DFT results

r²SCAN0 run on cubic Mg2Si finished: bulk modulus = 60 GPa; vs experiment: bulk modulus 55 GPa
LAK run on perovskite BaSnO3 finished: bulk modulus = 156 GPa; vs experiment: bulk modulus 145.87 GPa (cubic, ceramic, 298 K, about 95% dense, derived from measured E and G)
rVV10 run on rock-salt CaSe in Fm-3m finished: bulk modulus = 50 GPa; vs experiment: bulk modulus 51 GPa (equation of state)
optB88-vdW run on L12 Cu3Au finished: bulk modulus = 141 GPa; vs experiment: bulk modulus 152 GPa
AFQMC, under hydrostatic pressure run on orthorhombic CaSnO3, at the r2SCAN geometry (remark: in a supercell of 20 atoms, carried to the infinite crystal by the RPA) finished: bulk modulus = 170 GPa; vs experiment: bulk modulus 163 GPa (GdFeO3-type perovskite, isothermal, from high-pressure compression)
RPBE run on B2 TiNi in Pm-3m finished: bulk modulus = 149 GPa; vs experiment: bulk modulus 140 GPa (B2)
r2SCAN run on calcite-type ZnCO3 finished: bulk modulus = 143 GPa; vs experiment: bulk modulus 124 GPa
r²SCANh run on CoP3 in Im-3 finished: bulk modulus = 161 GPa; vs experiment: bulk modulus 152 GPa (skutterudite)
PBE run on chalcopyrite CuGaTe2 in I-42d finished: bulk modulus = 48 GPa; vs experiment: bulk modulus 51.5 GPa (from speeds of sound)
PBEsol, under hydrostatic pressure run on GdFeO3 in Pnma finished: bulk modulus = 180 GPa; vs experiment: bulk modulus 182 GPa (GdFeO3-type perovskite, isothermal, from high-pressure compression)
vdW-DF3-opt2 run on calcite CaCO3 in R-3c finished: bulk modulus = 83 GPa; vs experiment: bulk modulus 71 GPa (calcite)
PBE+D3 run on Cs2W3O9(TeO3) in P63 finished: bulk modulus = 53 GPa
r²SCAN+D3 run on CuSe3Br in Pmna finished: bulk modulus = 24 GPa
RPBE run on Nb2SnC MAX phase finished: bulk modulus = 153 GPa; vs experiment: bulk modulus 180 GPa (211 MAX phase, hexagonal, powder, 300 K, high-pressure synchrotron XRD in DAC)
rev-vdW-DF2 run on Mg10Si3O14(OH)4 in Pnn2 finished: bulk modulus = 142 GPa; vs experiment: Mg10Si3O14(OH)4 (superhydrous phase B, Pnnm): bulk modulus 132.2 GPa (300 K, Birch-Murnaghan fit, pressure derivative fixed at 5.8, in situ X-ray diffraction)
LDA run on CoP in Pnma finished: bulk modulus = 235 GPa